DFT results

Al2GaB3N6 (space group P31m, no. 157) / LAK / directional harmonic mean hole mass ⟨1/mh*⟩⁻¹ 0.805 m₀ / energy of mixing ΔE_mix (reference states: AlBN2 and GaBN2, both in space group P3m1) -0.504 meV per atom
RuNi2Al3 (space group P4/mmm, no. 123), (101) facet, thickness t = 5.6 Å / BLYP / vacuum work function 3.75 eV
CdZn3S3Te (space group Cm), (010) surface, 4.0 Å film / HSE06 / surface energy σ 0.16 J m⁻²
LaCu4In (space group F-43m, no. 216), neutral La_Cu center, 24-atom cell, chemical potentials of the pure elements / mBEEF (remark: doubtful: it includes the strain energy of another functional's geometry) / formation energy 2.35 eV
MgSc2N (space group P63/mmc), (11-20) surface, 8.0 Å film / PBEsol / vacuum work function 3.25 eV
beta-LiSn, (001) facet, thickness t = 17.1 Å / optB86b-vdW / average DOS within approximately ±0.2 eV of the Fermi level 0.413 states/eV per atom
Hg2Zn5Te7 (space group Cm, no. 8) / HSE06 / calculated widest gap in the density of states around EF 1.342 eV / calculated E_LUMO − E_HOMO 1.342 eV
CuTiO3 (space group P-1), neutral Ti-on-Cu antisite, 30-atom cell, from the pure elements / mBEEF (remark: doubtful: it includes the strain energy of another functional's geometry) / formation energy -5.47 eV
wurtz-stannite Cu2CdSiS4, Fe_Si center, 1 of 4 replaced / revPBE0 / total magnetic moment per cell 4 μ_B / largest atomic spin magnetic moment 3.782 μ_B
NiPdSi (space group P-62m, no. 189) / LDA / average volume per atom 12.1 Å^3/atom
HfV3C4 (space group R-3m, no. 166) / MACE-MPA-0 (machine-learned potential) / lowest optical-branch frequency at the BZ center (negative for an imaginary mode) 129.3 cm-1
NbPd9Ag2 (space group P4/mmm, no. 123), Li_Ag center, 1 of 4 replaced / r²SCAN+D3(BJ)-ATM / average DOS within approximately ±0.4 eV of the Fermi level 0.750 states/eV per atom
BaCa2Mg2In2 (space group R-3m, no. 166), (11-20) facet, thickness t = 7.6 Å / HSE06 / average DOS within approximately ±0.2 eV of the Fermi level 0.714 states/eV per atom
LuVO4 (space group Cmcm) / HISS / calculated widest gap in the density of states around EF 5.591 eV / calculated E_LUMO − E_HOMO 5.591 eV; vs experimental value: LuVO4 (I41/amd): band gap = 3.87 eV (luminescence excitation spectra)
Ti3MoCo2 (space group Cmmm, no. 65) / PET-OMat-S (machine-learned potential) / modulus of rigidity (Hill average) 57.58 GPa / Hill Young's modulus EH 154.9 GPa / frequency of the highest optical mode at Γ in the computed cell 311.0 cm-1 / ν_VRH 0.345 / longitudinal sound velocity vl (polycrystalline) 5.876 km/s / polycrystalline transverse sound velocity 2.859 km/s
InAu7Ge2 (space group I4/mmm, no. 139), (100) facet, thickness t = 8.7 Å / PBEsol (remark: doubtful: the cells may differ in a second way, such as a distortion that only some of them made, so their differences needn't come from the stated change) / surface energy σ 0.58 J m⁻²